Crystal; Space group; System; observed; Method; Result
layered lithium chromium oxide; R-3m; (10-14)-oriented surface, on: anion; -; r2SCAN+U; E_ads(H) on an anion 0.41 eV
MgZrN2; I4_1/amd; -; -; r2SCAN+rVV10; "shear modulus μ 145 GPa; tensile modulus 352 GPa"
TiNbRe2; Fm-3m; (110)-oriented surface; -; r²SCAN; r2SCAN-calculated energy of nondissociative adsorption of NH3 -1.00 eV
HoPdSn; Pnma; -; volume 21.37 Å³/atom (diffraction); r²SCAN; V/N 21.7 Å³/atom
Ca3Y2Si3O12; Pnma; -; -; r²SCAN; V/N 12.7 Å³/atom
NiIrGe2; Pmn21; -; -; r²SCAN; "mass density 11.27 g cm⁻³; signed distance to the hull of all other phases (positive above) -20 meV atom⁻¹; cohesion energy 5.22 eV per atom; total DOS at the Fermi energy 0.16 per eV per atom"
La2MgRu2; C2/c; -; -; r²SCAN; magnetization M 0.00 Bohr magnetons per atom
ZrSeS; P3m1; (0001)-oriented surface; -; r2SCAN+rVV10; "electron affinity (semilocal DFT) 5.26 eV; ionization energy (IE) calculated with a semilocal XC functional 6.21 eV"